DFT results

Task: estimate the DFT-PBE result for BaAg2ZrTe4 [Cmm2] (under uniaxial strain of -0.5% in the [010] direction).
Answer: longest center-to-vertex distance in the Ba coordination polyhedron 3.782 Å and average lateral strain 0.066 %

Q: What does DFT-PBE give for a sheet of MoZrTaS6?
A: The WF is 5.49 eV.

Task: estimate the MACE-MPA-0 (machine-learned potential) result for Y2TaSbO8 [Cm].
Answer: E_form -2.91 eV atom⁻¹

Q: What does DFT-PBEsol give for PdNiSi2 [Pmn21]?
A: The density of states at the Fermi energy is 0.294 states/eV per atom.

Q: What does GW (G₀W₀@PBE) give for CaMg2Sb2 [P-3m1]?
A: The calculated bandgap is 1.54 eV.

Q: What does DFT (r2SCAN) give for Sn2CGe [P63mc] ((0001) in-plane biaxial strain of +2%)?
A: The calculated bandgap is 0.00 eV.

Q: What does PET-OMat-S (machine-learned potential) give for CeCu2Ge2 [I4/mmm] (+1.5% biaxial strain in the (001) plane)?
A: The volume per atom is 17.9 A^3/atom.

Task: estimate the HSE06@PBE result for Na2Ca2AsSb [P4mm].
Answer: calculated bandgap 1.48 eV

Q: What does DFT-PBEsol give for GaInNSb [P4/mmm] (remark: without LO-TO splitting)?
A: The highest optical phonon frequency at Γ is 262 1/cm.

Task: estimate the HSEsol result for TeSe5 [P2].
Answer: calculated bandgap 0.69 eV

Q: What does DFT (LDA) give for Au3In [P-6m2]?
A: The density of states within about 0.2 eV of the Fermi energy is 0.259 states/eV per atom.

Q: What does SevenNet-l3i5 (machine-learned potential) give for ThOSe [P4/nmm]?
A: The bulk modulus B is 113 GPa.

When CuBr (F-43m) is measured, the band gap is 3.08 eV.
Task: estimate the HSEsol result for gamma-CuBr [F-43m].
Answer: calculated minimum direct band gap 2.007 eV

Task: estimate the BLYP result for LaTaO4 [P2/c] (under uniaxial strain of +1% in the [001] direction).
Answer: calculated bandgap 4.02 eV

Task: estimate the LAK result for TaVN2 [P-6] (+1.5% [1-100] uniaxial strain, lateral dimensions fixed) (remark: doubtful).
Answer: density of states within about 0.4 eV of the Fermi energy 0.251 states/eV per atom

Experiment gives ZrGeO4 (I41/a) a highest zone-centre phonon of 802 cm⁻¹ (powder, Raman spectroscopy).
Q: What does DFT-PBE give for ZrGeO4 [I-4m2] (remark: without LO-TO splitting)?
A: The highest optical phonon frequency at Γ is 691 1/cm.

Experiment gives unstrained LaB6 (CaB6 type, Pm-3m) a bulk modulus of 164 GPa.
Q: What does BLYP give for LaB6 [Pm-3m] (lattice fixed to that of YB6)?
A: The bulk modulus B is 196 GPa.

Q: What does DFT-PBEsol give for ZnInAlO4 [Imma]?
A: The bulk modulus B is 167 GPa.

Task: estimate the DFT-PBEsol result for GeSb2O6 [R3].
Answer: E_form -1.24 eV atom⁻¹

Task: estimate the DFT-PBEsol result for YSc2In2N5 [Cmcm].
Answer: E_form -1.09 eV atom⁻¹

Experimentally, CoFe (Pm-3m) has an ordered moment of 2.9 μB (for Fe, ordered alloy, neutron diffraction and magnetometer).
Task: estimate the AM05 result for B2 CoFe [Pm-3m].
Answer: single-crystal elastic constant C44 146.9 GPa and largest local magnetic moment (spin contribution) 2.675 Bohr magnetons

In the lab, RuAl2 (Fddd) shows a density of 6.206 g/cm³ (X-ray).
Task: estimate the DFT-PBEsol result for RuAl2 [I4/mmm].
Answer: cell parameter a 3.126 Å, c lattice constant 8.432 Å, density 6.247 g/cm^3 and ⟨d_NN⟩ 2.587 Å

Q: What does DFT-PBE give for NbSiC2 [R3m]?
A: The cell parameter a is 3.208 Å, the c lattice constant is 16.69 Å, the density is 4.858 g/cm^3, the ⟨d_NN⟩ is 1.968 Å, the shortest Si–neighbor distance in the first coordination shell is 1.929 Å and the longest center-to-vertex distance in the Si coordination polyhedron is 1.959 Å.

Task: estimate the PW91 result for InCu3O2 [R-3m] ((0001) in-plane biaxial strain of +1.2%).
Answer: volume per atom 16.6 A^3/atom

Task: estimate the rev-vdW-DF2 result for Ge3C5 [Cm].
Answer: shortest C–neighbor distance in the first coordination shell 1.354 Å and longest center-to-vertex distance in the C coordination polyhedron 1.773 Å

Q: What does MS2 give for Fe5Co3Pt2 [P4/mmm]?
A: The density of states within about 0.2 eV of the Fermi energy is 0.554 states/eV per atom, the near-E_F spin polarization is -46.51 % and the largest local magnetic moment (spin contribution) is 3.106 Bohr magnetons.

Task: estimate the DFT (r2SCAN) result for LiCoAl2 [Fm-3m].
Answer: single-crystal elastic constant C44 115.2 GPa, VRH Poisson's ratio 0.230, polycrystalline longitudinal sound velocity 7.417 km/s, transverse sound velocity v_t of the polycrystalline aggregate 4.391 km/s and Debye temperature from elastic constants 627.8 K

Task: estimate the DFT-PBEsol result for FeCo2Pt [P-6m2] (lattice fixed to that of FeCo2Ni).
Answer: direction-averaged resistivity scaling figure of merit (ρ_0λ) 5.449 10⁻¹⁶ Ω m², resistivity–mean free path product in the basal plane 5.011 10⁻¹⁶ Ω m² and c-axis resistivity–mean free path product 6.605 10⁻¹⁶ Ω m²

Q: What does PBE+D3 give for Li2BaSrH6 [P4/mmm] (remark: doubtful)?
A: The reciprocal of the direction-averaged inverse hole effective mass is 0.310 m₀.

Q: What does DFT (LDA) give for Fe3GaO6 [R3] (+1% biaxial strain in the (0001) plane, other dimensions held)?
A: The magnetization M is 0.50 μB/atom.

Task: estimate the DFT-PBE result for Bi4SbO4I [C2/m].
Answer: calculated bandgap 0.00 eV

Q: What does DFT-PBE give for MnP2FeO6 [R3]?
A: The density is 2.872 g/cm^3, the ⟨d_NN⟩ is 1.656 Å, the cell parameter a is 5.621 Å, the c lattice constant is 17.04 Å and the average of the 3 shortest interatomic distances from the P site is 1.585 Å.